## BaFe2S3 [Cmcm], (110) surface, 19.8 Å film
DFT-PBEsol results
remark: doubtful
calculated energy gap: 0.00 eV
lab value: bulk BaFe2S3 (Cmcm): band gap = 0.16 eV (Arrhenius fit of resistivity)